DFT results

(1 0 0) PtRu₂GaAl₂ surface in Cmmm, no. 65, 10.6 Å thick film by DFT (PBEsol) → calculated band-gap energy 0.00 eV
ordered Hf₀.₅Zr₀.₅I₄ in P2, no. 3 by PW91 → calculated band-gap energy 1.76 eV
O3-NaRhO2 in R-3m, (11-20) surface, 6.2 Å film by DFT (PBEsol) → calculated band-gap energy 0.00 eV; vs measured: bulk NaRhO2 (R-3m): band gap = 1.8 eV (298 K, UV-vis diffuse reflectance)
NbN (niobium nitride) in I4₁md, no. 109, (1 1 0) facet, 5.1 Å thick film by PW91 → calculated band-gap energy 0.15 eV; vs measured: bulk NbN (Fm-3m): band gap = 0 eV (a metal, no gap)
Mg3ICl5 in P31m by DFT-LDA → calculated band-gap energy 4.56 eV
InCl (indium(I) chloride), thin (001)-oriented layer, approximately 9 Å thick by r2SCAN meta-GGA → calculated band-gap energy 1.92 eV
PbBr₂ (lead bromide) in Cmce, no. 64, two-dimensional (2D) nanosheet, 2 ML by r2SCAN+rVV10 → calculated band-gap energy 3.07 eV; vs measured: bulk PbBr2 (Pnma): optical gap = 3.93 eV (8 K, two-photon excitation spectroscopy)
ScNbO₄ (scandium niobate) in I4̄m2, no. 119 by r2SCAN meta-GGA → calculated band-gap energy 2.51 eV; vs measured: ScNbO4 (monoclinic wolframite-type, P2/c): band gap = 4.8 eV (powder, UV-vis diffuse reflectance)
(112̄0) In₂CTe surface in R3m, no. 160, 6.0 Å thick film by PBE+D3(BJ) → calculated band-gap energy 0.28 eV
ferroelectric LiTaO3 in R3c by revPBE → calculated band-gap energy 3.72 eV; vs measured: optical gap = 4.7 eV (near-stoichiometric ferroelectric LiTaO3, UV-visible-NIR absorption)
CsTlClBr in P4mm by DFT (PBE) → calculated band-gap energy 2.94 eV
CaI₂ (calcium iodide) in Pnnm, no. 58, (0 0 1) facet, 4.5 Å thick film by HSE06@PBE → calculated band-gap energy 5.18 eV; vs measured: bulk CaI2 (P-3m1): band gap = 6.0 eV